First-principles data

compound	space group	system	method	remark	result	expt.
enargite-type Cu3PS4	-	+1.6% biaxial strain in the (001) plane, other dimensions held	r²SCAN	-	energy relative to the unstrained cell 5.322 meV/atom; mean in-plane stress, positive in tension 2.985 GPa	-
HgF2	Fm-3m	-	PBEsol	-	bulk modulus 102 GPa	bulk modulus = 94.4 GPa (powder, high-pressure X-ray diffraction)
BrFrI2Na2	Cm	-	r²SCAN+SOC	-	calculated smallest direct gap 3.434 eV	-
BaO8Sb2Zr	P-3m1	-	PBEsol+D3(BJ)	without LO-TO splitting	highest zone-center phonon 914 cm-1	-
AsKLiNaS4	I-4	-	r²SCAN	-	formation energy -1.02 eV/atom	-
Ag2ZnSnS3Se	Cm	-	HSE06	-	calculated smallest direct gap 1.165 eV; hole mass (harmonic mean over directions) 0.382 m_e	-
Al3La3PdSi2	P-62m	-	LAK	-	volume 22.9 Å³/atom	-
AlIn2N5Sc2	R-3m	at 1.5 GPa	r²SCAN	-	volume 11.2 Å³/atom	-
AlAs5Ga2In2	I-4m2	-	r²SCAN	-	volume 24.9 Å³/atom	-
BaCo2F6	P-31m	+1.6% uniaxial strain along [11-20]	r²SCAN0	-	largest spin moment on one atom 2.818 μB	-
NZr2	P-3m1	-	HSE06	doubtful: it includes the strain energy of another functional's geometry	energy relative to the P42/mnm structure 44.05 meV/atom	-
Au2SbZn	R3m	-	rev-vdW-DF2	-	volume 20.8 Å³/atom	-
NaGeP	P3m1	-	PET-MAD-S 1.6+D3(BJ) (machine-learned potential)	without LO-TO splitting	highest zone-center phonon 368 cm-1	-
Al3InN2PAs	Cm	-	HSE06	-	calculated band gap 0.00 eV	-
BrCs2F5KMo	I4mm	-3% biaxial strain in the (001) plane	HSE06	-	lowest optical phonon at the zone centre (negative if imaginary) 54.42 cm⁻¹	-
Cd2HgSe3	Cc	+1.5% biaxial strain in the (001) plane	TPSS	-	calculated band gap 0.15 eV	-
K2CaZnF6	Fm-3m	-	PBEsol	-	volume 15.1 Å³/atom	-
Cd3Hg2Se2Te3	R3m	-	PET-OMAD-S (machine-learned potential)	-	elastic constant C44 11.69 GPa; Poisson's ratio (Hill average) 0.359; longitudinal speed of sound in a polycrystal 3.038 km/s; transverse speed of sound in a polycrystal 1.425 km/s; elastic Debye temperature 150.5 K	-
Bi3K3SSe3Te2	Cm	-	PET-OMat-S (machine-learned potential)	without LO-TO splitting	highest zone-center phonon 187 cm-1	-
Cl6CsLiTe	P312	-	PET-OMAD-S (machine-learned potential)	-	volume 32.4 Å³/atom	-
Be2Cd3Te6Zn	P1	-	HSE06	-	formation energy -0.54 eV/atom	-
S3SeSn4	Pmmm	-	r²SCAN+SOC	-	formation energy -0.39 eV/atom	-
Ca2Ru4Ge2AsP	Amm2	-	HSEsol	-	volume 16.9 Å³/atom	-
Ir2Si2Sr	I4/mmm	-	TPSS	-	calculated band gap 0.00 eV	-
C2SSiTi4	P-6m2	-	PET-OMat-S (machine-learned potential)	-	bulk modulus 171 GPa	-
TaHf3C4	Pm-3m	-	r²SCAN-L	-	volume 12.1 Å³/atom	-
Fe3Hf2Ru3Si3Zr	Imm2	-	r²SCAN	-	volume 13.7 Å³/atom	-
N2Ti3Zr	Amm2	-	TM	-	density of states within about 0.4 eV of the Fermi level 0.519 states/eV per atom; energy of mixing from Zr2N and Ti2N in the Pnnm structure 38.36 meV/atom	-
CoITe	Pmmn	+2.4% uniaxial strain along [100], other dimensions held	PBEsol+DMFT	-	largest lasting moment of a d shell in the paramagnet 0.200 μB; largest instantaneous moment of a d shell 1.366 μB; mass enhancement of the quasiparticles 1.536	-
CrFe4Co	F-43m	on the lattice of CrFe4Pd	LDA	-	magnetic moment 2.20 μB/atom	-
tetragonal GeO2	-	+5.4% shear strain between [001] and [100]	r²SCAN	-	energy relative to the unstrained cell 13.37 meV/atom; shear stress 8.490 GPa	-
CsHNaP	P3m1	at 2 GPa	SG4	-	static dielectric constant 9.4	-